Simulation summary

Compound & Space group & System & Functional & Remark & Theoretical band gap E$_g$ [eV] & experimental value \\
\hline
Ag$_2$S$_3$ & No. 43 & - & HSE & doubtful: it relaxed to a cell whose proportions differ from the given one's by over 8% & 2.20 & - \\
TiSnO4 & Cmmm & - & PBEsol+SOC & - & 1.74 & - \\
CdZn7Te8 & P3m1 & - & TASK & - & 2.28 & - \\
BaSb$_2$As$_2$O$_{11}$ & No. 166 & - & DD-PBE0 & - & 4.47 & - \\
LiSnF3 & R3m & - & HSE & - & 4.84 & - \\
TiAg & Pmma & +1.2% biaxial strain in the (010) plane & PBEsol+DMFT & - & 0.00 & - \\
rutile SnO2 & P42/mnm & - & MS2 & - & 1.39 & band gap = 3.6 eV (tetragonal) \\
MgAgCl$_3$ & No. 148 & - & r2SCAN0 & - & 5.65 & - \\
CaTlInBr$_4$ & No. 8 & - & DD-r2SCANH & - & 4.84 & - \\
LaScRh & No. 129 & - & rSCAN & - & 0.00 & - \\
CoNi5 & P-6m2 & - & HSE & - & 0.00 & - \\
alpha-cristobalite GeO$_2$ & - & -0.5% equibiaxial strain in (100) & HSE & - & 5.46 & unstrained GeO2 (rutile, P42/mnm): band gap = 4.68 eV (10 K, optical absorption) \\
YCu$_4$Si$_2$ & No. 139 & - & r2SCAN+SOC & - & 0.00 & - \\
CaF2 & Fm-3m & -0.75% uniaxial strain along [111] & r2SCAN+D3(BJ) & - & 8.00 & unstrained CaF2 (Fm-3m): band gap = 12.5 eV \\
BaHSCl & No. 186 & - & HSE & - & 4.76 & - \\
ZrVZn & No. 129 & external pressure of 2.5 GPa & DFT-LDA & - & 0.00 & - \\
Pb$_3$ZnSeTe$_3$ & No. 8 & - & vdW-DF3-opt2 & doubtful: the k-points may have missed a band edge, or a crossing of bands & 0.42 & - \\
ZnMoN$_2$ & No. 194 & -0.75% equibiaxial strain in (10-10) & HSE12s & - & 0.98 & - \\
Sc4PS4 & I4/m & - & HSE & - & 0.00 & - \\
Y$_4$Hf$_3$ZrSb$_4$ & No. 12 & - & HISS & - & 0.00 & - \\
SC16 GaAs & Pa-3 & +1.5% biaxial strain in the (111) plane & HSE & - & 0.00 & unstrained GaAs (F-43m): band gap = 1.43 eV (bulk) \\
In$_2$Al$_3$N$_5$ & No. 119 & - & r2SCAN0 & - & 3.25 & - \\
YHTe$_2$ & No. 11 & - & rVV10 & - & 0.53 & - \\
SnS & No. 36 & external pressure of 1 GPa & PBE0 & - & 1.79 & SnS (Pnma) at ambient pressure: band gap = 1.1 eV \\
LiYCl$_4$ & No. 12 & under uniaxial strain of +2% in the [010] direction & DD-r2SCANH+SOC & - & 7.14 & - \\
KMg$_2$Cd$_2$P$_3$ & No. 166 & lattice parameters set to KMg$_2$Cd$_2$As$_3$ values & r²SCAN & - & 0.91 & - \\
Cu$_2$AlBSe$_4$ & No. 82 & - & r²SCAN & - & 1.83 & - \\
ZrSiO$_4$ & No. 141 & +4.5% biaxial (110) strain at constant perpendicular cell length & AM05 & - & 4.11 & unstrained ZrSiO4 (body-centred tetragonal, I41/amd): band gap = 6.5 eV (approximate) \\
ZnO2 & Pa-3 & +1% biaxial strain in the (001) plane & RS-DDH & - & 5.36 & ZnO2 (Pa-3): band gap = 4.6 eV (nanostructure, optical absorption) \\
CaH$_4$O$_2$BrCl & No. 8 & - & HSE & - & 6.11 & - \\
K$_2$Tl$_3$InBr$_6$ & No. 5 & - & B3PW91 & - & 3.73 & - \\
Al2PAs & P-4m2 & at 2 GPa & HSE & - & 1.89 & - \\